PBEsol gives L12 FePt3 [Pm-3m] a maximum magnetic moment on an individual atom of 3.24 Bohr magnetons, a saturation magnetisation μ_0M_s of 0.00 T, a Fermi-level spin polarization magnitude of 0.00 % and a lowest energy among non-FM spin configurations, referenced to FM of -104 meV per magnetic atom. As measured, FePt3 (Pm-3m) has an ordered moment of 3.3 μB (Cu3Au type, for Fe, atomically ordered, neutron diffraction). As measured, FePt3 (disordered, Fm-3m) has a saturation moment per atom of 1 μB (disordered by plastic deformation, 24.9 at.% Fe).

r²SCAN+U+rVV10 gives triclinic Li$_{4}$Ni$_{3}$Ti$_{5}$O$_{16}$ [P1] (remark: the magnetic order is undecided) a maximum magnetic moment on an individual atom of 1.66 Bohr magnetons, a saturation magnetisation μ_0M_s of 0.08 T and a lowest energy among non-FM spin configurations, referenced to FM of -1 meV per magnetic atom.

r²SCAN+rVV10 predicts that tetragonal ordered CuIn$_{0.5}$Al$_{0.5}$Te$_{2}$ [I-4] has a volumetric mass density of 5.69 g/cm³, an energy relative to competing phases of 2 meV atom⁻¹ and a cohesive energy (E$_{coh}$) of 3.43 eV atom⁻¹.

HSE06 gives beta-tellurium dioxide a calculated electronic band gap of 3.32 eV. When it is measured, the optical gap is 3.7 eV (optical absorption).

r2SCAN gives tetragonal Ta$_{2}$Rh$_{5}$Ge [P4/mmm] an average formation energy E$_{f}$ for a vacancy set of 1.21 eV.

r²SCAN+rVV10 predicts that the (132) surface of Ge2SiSe6 [Ibam] (remark: the crystal distorts in a learned potential) has a χ (semilocal DFT) of 4.50 eV and an ionization potential (semilocal DFT) of 5.67 eV.

the study of a defect (r²SCAN+rVV10, against HSE06's band edges) gives a N$_{\mathrm{Se}}$ center in monoclinic TeSe$_{6}$Cl$_{2}$ [C2/c] a ΔH$_{f}$ of the defect at E$_{F}$ = E$_{VBM}$ + E$_{g}$/2 in its most favorable growth limit of 3.00 eV.

r²SCAN+rVV10 gives In4SbSe3 [I4/mmm] an elongation of the Wulff polyhedron of 1.01, an equilibrium morphology flatness of 1, a percentage area of the main crystallographic form in the equilibrium habit of 54 %, a Wulff-shape surface energy Σγ_hkl A$_{hkl}$/ΣA_hkl of 0.44 J/m², a ΔE$_{f}$ (5 nm particle) of -0.387 eV atom⁻¹ and an equilibrium morphology sphericity of 0.93.

an optimally tuned hybrid (PBE-based, with a spin-orbit correction) gives cubic Cs$_{2}$NaAsBr$_{6}$ [Fm-3m] a calculated band gap indirectness (E$_{dir}$ − E$_{g}$) from the optimally tuned hybrid of 0.23 eV.

r2SCAN gives cubic Zr$_{3}$InN [Pm-3m] a volume per atom of 18.3 Å³/atom.

HSE06 predicts that monoclinic Na$_{2}$FeF$_{5}$ [C2/c] has a maximum magnetic moment on an individual atom of 4.09 Bohr magnetons, a saturation magnetisation μ_0M_s of 0.00 T and a lowest energy among non-FM spin configurations, referenced to FM of -20 meV per magnetic atom.

r²SCAN+rVV10 predicts that PtSeS [P3m1] has a volumetric mass density of 8.55 g/cm³, an energy relative to competing phases of 11 meV atom⁻¹ and a cohesive energy (E$_{coh}$) of 4.40 eV atom⁻¹.

r2SCAN gives Y6CoTe2 [Amm2] a B$_{0}$ of 57 GPa.

r2SCAN predicts that K2Y2B2P4O16(OH)2 [P-1] has a volume per atom of 12.8 Å³/atom.

r²SCAN+rVV10 gives monoclinic Sc$_{3}$SbTe$_{2}$ [C2/m] a heat of formation of -1.27 eV atom⁻¹.

rev-vdW-DF2 predicts that 2H-tantalum disulfide has a volumetric mass density of 6.94 g/cm³, an energy relative to competing phases of 6 meV atom⁻¹ and a DOS at the Fermi level of 0.83 per eV per atom. Experiment gives it a density of 6.86 g/cm³ (hexagonal).

r²SCAN+rVV10 predicts that triclinic Ni$_{7}$PtSi$_{8}$ [P-1] has a heat of formation of -0.51 eV atom⁻¹.

r2SCAN gives orthorhombic strontium hydroxide iodide [Pnma] a B$_{0}$ of 26 GPa.

r2SCAN gives a (01-3)-oriented triclinic Al$_{7}$Ti$_{8}$NbN$_{16}$ surface [P-1] a workfunction of 2.64 eV.

a Pourbaix diagram (r²SCAN, with tabulated energies of ions and oxides) gives hexagonal Y$_{5}$Sb$_{3}$ [P6$_{3}$/mcm] (pH: 7) a thermodynamic driving force for aqueous decomposition at pH 7 and a potential of 1.23 V of 6.96 eV atom⁻¹, a fraction of atoms, not counting oxygen and hydrogen, that pass into solution or the gas phase at pH 7 and a potential of 1.23 V of 25 % and a Pilling–Bedworth ratio for the O-containing solids formed at pH 7 and 1.23 V of 1.0.

r²SCAN with independent particles and HSE06's gap predicts that ScInS3 [Cmc21] (gap: HSE06, wavelength: 589, thickness: 500) has a polarization-dependent absorption edge shift of 0.24 eV, a linear absorption coefficient at a wavelength of 589 nm of 0.00 per μm, a theoretical maximum solar cell efficiency for a film 500 nm thick of 4.1 %, an IPA optical dielectric constant of 5.87 and an Abbe value of 10.7.

r2SCAN gives a (10-12)-oriented trigonal Ba$_{8}$Nb$_{7}$O$_{24}$ surface [P-3m1] an adsorption energy of intact CH$_{4}$ (r²SCAN) of -0.13 eV.

r²SCAN+rVV10 predicts that Hg3Cd8ReTe12 [P1] has a volumetric mass density of 6.53 g/cm³ and a cohesive energy (E$_{coh}$) of 2.35 eV atom⁻¹.

HSEsol predicts that monoclinic Ag$_{16}$In$_{15}$SbSe$_{16}$S$_{16}$ [C2] has a calculated electronic band gap of 1.10 eV.